First-principles data

triclinic TaNb2Mo3Co15Pt3 [P1]
functional: PET-OMat-S (machine-learned potential)
polycrystalline shear wave velocity: 3.164 km/s
ΘD (elastic): 452.3 K

triclinic AgAu3Sn2S4Te2 [P1]
functional: B3PW91
calculated band gap Eg: 1.61 eV

monoclinic ordered In0.6Al0.4P [C2], (100) surface, film 18.1 angstroms in thickness
functional: MS0
electron affinity χ: 4.02 eV

BaCa3Al8 [P3m1], Hf substituting for Ca (next to 12 Al, 3 Ba and 1 Ca), 1 in 9
functional: PBEsol
substitution energy E_sub: 0.86 eV

Mg2CuAl [P4mm]
functional: EAM (force field)
remark: without LO-TO splitting
highest-frequency Γ mode without LO–TO splitting: 267 1/cm

orthorhombic Sc4As3Te [Cmmm], P incorporated on the Te sublattice (P_Te), substitution level 1/4
functional: HSE06
substitution energy E_sub: -0.77 eV

cubic Ni3ZnC [Pm-3m], B incorporated on the C sublattice (B_C), substitution level 1/8
functional: HSE06
substitution energy E_sub: -0.37 eV

hexagonal AuRhO2 [P6_3/mmc]
functional: r2SCAN
lattice parameter a: 3.096 Å
c-axis length: 12.24 Å

CaHfIr [P4/nmm], (100) surface, 11.2 Å film
functional: r²SCAN+SOC
work function Φ: 3.28 eV

hexagonal Au9Ga2Bi [P6/mmm], Zn incorporated on the Ga sublattice (Zn_Ga), substitution level 1/6
functional: r2SCAN
electronic density of states near the Fermi level (within about 0.4 eV): 0.280 states/eV per atom

monoclinic ordered Pb4Se2.5S0.5 [C2/m]
functional: HSE06
ΔEf: -0.36 eV atom⁻¹

Ca3Ag2Al7 [R-3m]
functional: PBEsol
electronic density of states near the Fermi level (within about 0.4 eV): 0.389 states/eV per atom

hexagonal Sc2CS [P6_3/mmc], As incorporated on the S sublattice (As_S), substitution level 1/8
functional: HSE06
substitution energy E_sub: 3.01 eV

cubic CaMgScIn [F-43m], Zr incorporated on the Sc sublattice (Zr_Sc), substitution level 1/8
functional: SOGGA
electronic density of states near the Fermi level (within about 0.4 eV): 0.716 states/eV per atom

tetragonal SrAu2Al2 [P4/nmm], (100) surface, film 8.9 angstroms in thickness
functional: PBEsol
surface energy per unit area: 1.03 J/m2

GaAl4PSb4 [Cm], neutral Al vacancy (next to 1 P and 3 Sb), 30-atom cell
functional: PBEsol
mean outward relaxation of the nearest neighbours around the defect: -0.315 Å
largest host-atom relaxation distance: 0.417 Å

tetragonal MgAg2Sn [P4/mmm], Al incorporated on the Sn sublattice (Al_Sn), substitution level 1/8
functional: r²SCAN+SOC
electronic density of states near the Fermi level (within about 0.4 eV): 0.278 states/eV per atom

monoclinic Mo8P5 [Pm], neutral Mo vacancy (V_Mo) (site 5 of 8), supercell of 26 atoms, under molybdenum-rich conditions
functional: r2SCAN
E_form: 1.28 eV

hexagonal Ti4AuC2As [P-6m2], Cu incorporated on the Au sublattice (Cu_Au), substitution level 1/4
functional: HISS
electronic density of states near the Fermi level (within about 0.4 eV): 0.465 states/eV per atom

trigonal GaAl2BP4 [P3m1], (11-20) surface, film 5.5 angstroms in thickness
functional: HSE06
ionisation energy: 5.55 eV

Mg3Cd2ZnSe6 [P3m1], neutral Cd vacancy (site 1 of 2), 48-atom cell
functional: mBEEF
calculated largest energy gap near the Fermi level: 2.002 eV
calculated E_LUMO − E_HOMO: 0.000 eV

monoclinic Sr2ZnTeO6 [C2/m], In incorporated on the Zn sublattice (In_Zn), substitution level 1/4
functional: HSE06
remark: doubtful: it includes the strain energy of another functional's geometry
substitution energy E_sub: 1.15 eV

R-niobia, (010) surface, film 3.8 angstroms in thickness
functional: HSE03
remark: doubtful: it includes the strain energy of another functional's geometry
surface energy per unit area: 0.60 J/m2

TaCo2Al [Fm-3m]
functional: HSE06
remark: doubtful
spin polarization around the Fermi energy: 76.86 %

orthorhombic Cr3Fe2Al6 [Immm]
functional: MACE-MPA-0 (machine-learned potential)
remark: doubtful: the cell and its end members may not have kept one structure
energy of mixing ΔE_mix (reference states: Fe5Al6 and Cr5Al6, both in space group Immm): 68.78 meV per atom

Zn2As2O7 [P-1]
functional: MACE-MPA-0 (machine-learned potential)
cell volume per atom: 12.6 Å³/atom
measured: Zn2As2O7 (C2/c): volume 12.13 Å³/atom (240 K, diffraction)

rhombohedral ordered Cd0.8Hg0.2Se0.4Te0.6 [R3m], (010) surface, film 4.5 angstroms in thickness
functional: r2SCAN
calculated min. direct gap: 2.138 eV

Ti2InAl [P4/mmm], (110) surface, 6.1 Å film
functional: PBEsol
electronic density of states near the Fermi level (within about 0.2 eV): 1.266 states/eV per atom

rhombohedral CdSnSeTe [R3m], 2D sheet, 2L
functional: vdW-DF-C09
electronic density of states near the Fermi level (within about 0.2 eV): 0.136 states/eV per atom

monoclinic BePbZn6S8 [Cm]
functional: HSE06
lattice parameter a: 25.56 Å
cell parameter along the b axis: 3.811 Å
c-axis length: 6.811 Å

MgAg2Cu [I-4m2], neutral Mg vacancy, 36-atom cell, from the pure elements
functional: r2SCAN
E_form: 1.54 eV

tetragonal CaNi4Sn6 [I-42m]
functional: r2SCAN
ΔEf: -0.23 eV atom⁻¹